DFT results

compound, symmetry, experimental value, method, result
TiCoGe, "P6̄2m, No. 189", -, r²SCAN, mean net atomic charge of Ti from Bader analysis 1.41 e; mean net atomic charge of Co from Bader analysis -0.38 e; mean net atomic charge of Ge from Bader analysis -1.03 e
Sr₂CaTeO₆, "R3̄, No. 148", "Sr2CaTeO6 (monoclinic double perovskite, P21/c): band gap 3.75 eV (ceramic, UV-vis diffuse reflectance)", r²SCAN, "bandgap (r2SCAN, SOC not included) 4.34 eV"
Ti₃Pd₂Sn₃, "P6̄2m, No. 189", -, r²SCAN, first-neighbor distance r(Pd–Sn) 2.80 angstrom; first-neighbor distance r(Ti–Pd) 2.80 angstrom
BiInTe, Pnma, -, r2SCAN+rVV10, conduction-band effective mass along a 0.13 m_0; conduction-band effective mass along b 0.53 m_0; electron effective mass along the c axis 0.69 m_0
Zn₁₁GaSn, "C2/m, No. 12", -, r²SCAN, NN Zn–Zn separation 2.56 angstrom; first-neighbor distance r(Zn–Ga) 2.60 angstrom; first-neighbor distance r(Zn–Sn) 3.16 angstrom
GdAmV₂O₈, "I4̄m2, No. 119", -, r²SCAN, maximum sphere-projected spin moment 6.88 μB
SrSn₂Sb, "P4/mmm, No. 123", -, r2SCAN+rVV10, B_0 48 GPa
Fe₂SiS₄, "Pnma, No. 62", -, r2SCAN shifted to the HSE06 gap, refractive index n (λ → ∞) 2.58; ion-clamped dielectric constant 6.67; n at 589 nm 2.82; long-wavelength birefringence 0.068; Δn(589 nm) 0.034; direct-transition absorption onset at α = 1 × 10⁴ cm⁻¹ 2.32 eV
Cs₂BaP₂O₇, "P2₁/c, No. 14", -, r²SCAN, formation enthalpy -2.7 eV atom⁻¹
tetragonal Nb₃Si, -, -, r²SCAN, formation enthalpy -0.5 eV atom⁻¹
V₂W₂Al, "C2/m, No. 12", -, r²SCAN, shear modulus 102 GPa; Young's modulus of elasticity 262 GPa; Poisson's ratio (μ) 0.28; density 11.2 g/cm^3; bulk modulus 201 GPa; elastic anisotropy (universal index) 0.36
Pd₂Pt₈Zn, "C2/m, No. 12", -, r²SCAN, C46 -4.7 GPa